Computed values

bismuth oxyselenide in I4/mmm, #139, Sb-on-Se substitution, site fraction 1/5 by BLYP (remark: doubtful: the moment doesn't fit the electron count, so bands are partly filled on this k-mesh) → net spin magnetisation per cell 0.870 μ_B, highest spin moment of any atom 0.260 μ_B
Au2AgSn3 in P-6m2, #187 by MACE-MPA-0 (machine-learned potential) → second-order elastic constant C44 16.54 GPa, frequency of the highest optical mode at Γ in the computed cell 150.5 cm⁻¹, Poisson's ratio from the Hill-averaged bulk and shear moduli 0.407, longitudinal sound velocity vl (polycrystalline) 2.838 km/s, transverse sound velocity vt of the polycrystalline aggregate 1.123 km/s, θD^el 131.5 K
alpha-lithium metagallate, (11-20)-oriented surface, 7.2 Å thin film by DFT (PBEsol) (remark: doubtful: it includes the strain energy of another functional's geometry) → surface energy 1.91 J/m2
Zn2Sn3O8 in P63mc, #186 by DFT (PBEsol) → E_f -1.62 eV per atom
ordered InAs0.4Sb0.6 in Cm, #8, neutral vacant In site (site 5 of 5), 30-atom simulation cell, with respect to the elemental phases by DFT (PBEsol) (remark: doubtful) → ΔEf 2.20 eV
α-gallium sesquioxide, neutral vacant Ga site, supercell size: 40 atoms, chemical potential limit: Ga-rich by DFT (PBEsol) → ΔEf 9.31 eV
Co2ZrSi2 in I4/mmm, #139 by DFT (PBEsol) → lattice parameter a 3.705 Å, lattice parameter c 9.582 Å
TiSSe in P3m1, #156, two-dimensional (2D) nanosheet, 3L by DFT (PBEsol) (remark: doubtful) → work function Φ 5.49 eV
manganese(II) selenite in Pnma, #62, (1 0 0)-oriented surface, 12.0 Å thin film by MS2 (remark: not the ground state; doubtful: it includes the strain energy of another functional's geometry) → surface energy 0.50 J/m2
orthorhombic germanium(II) sulfide in Pnma, #62 by rev-vdW-DF2 → mean atomic volume 20.9 Å^3/atom [expt.: volume = 20.48 Å³/atom (diffraction)]
alpha-cristobalite GeO2 in P41212, Sb substituting for Ge, 1 in 8 by mBJ → net spin magnetisation per cell 1 μ_B, highest spin moment of any atom 0.269 μ_B
Pt3Pd2 in C2/m, #12, (1 0 0)-oriented surface, 8.0 Å thin film by EAM (force field) → surface energy 2.07 J/m2
ordered PbSe0.2Te0.8 in R-3m, #166, (11-20)-oriented surface, 9.0 Å thin film by HSEsol → calculated energy gap 1.29 eV
hexagonal tungsten silicide, (11-20)-oriented surface, 9.9 Å thin film by optB88-vdW → calculated energy gap 0.00 eV [expt.: WSi2 (hexagonal, P6222): band gap = 0.4 eV (film, from temperature dependence of resistivity, resistivity versus temperature)]
CoMnP2 in Pmn21 by DFT (PBEsol) → mean atomic volume 11.0 Å^3/atom
ordered Sn0.5Ge0.5Se2, two-dimensional (2D) nanosheet by RPBE+D3 → valence band maximum below the vacuum level 5.56 eV
cubic indium mononitride, neutral native N interstitial, supercell of 32 atoms by DFT (PBEsol) (remark: doubtful: the moment doesn't fit the electron count, so bands are partly filled on this k-mesh) → net spin magnetisation per cell 1.963 μ_B, highest spin moment of any atom 0.283 μ_B
ordered Cd0.25Zn0.75S in Amm2, #38, (0 1 0)-oriented surface, 4.7 Å thin film by DFT (PBEsol) → work function Φ 5.30 eV
Pb3CdS4 in R-3m, #166, (11-20)-oriented surface, 8.2 Å thin film by DFT (PBE) → valence band maximum below the vacuum level 4.82 eV
ordered Zr0.5Ti0.5Si in Pmn21, #31 by AM05 → electronic density of states near the Fermi level (within about 0.2 eV) 0.311 states/eV per atom
hexagonal dilithium peroxide in P63/mmc, #194, (11-20)-oriented surface, 6.3 Å thin film by DFT (PBE) → calculated minimum direct band gap 2.316 eV [expt.: bulk LiO (P63/mmc): optical gap = 3.0 eV (powder, 295 K, UV/Vis diffuse reflectance)]
Ti6CN5 in C2/m, #12, (0 1 0)-oriented surface, 9.0 Å thin film by DFT (PBE) → work function Φ 3.10 eV
half-Heusler yttrium platinum bismuth by DFT (PBEsol) (remark: doubtful: it includes the strain energy of another functional's geometry) → E_f -1.05 eV per atom
TaWMo2Se8 in P-6m2, #187, neutral vacant Mo site, 36-atom simulation cell, with respect to the elemental phases by PBE+D3(BJ) → ΔEf 5.48 eV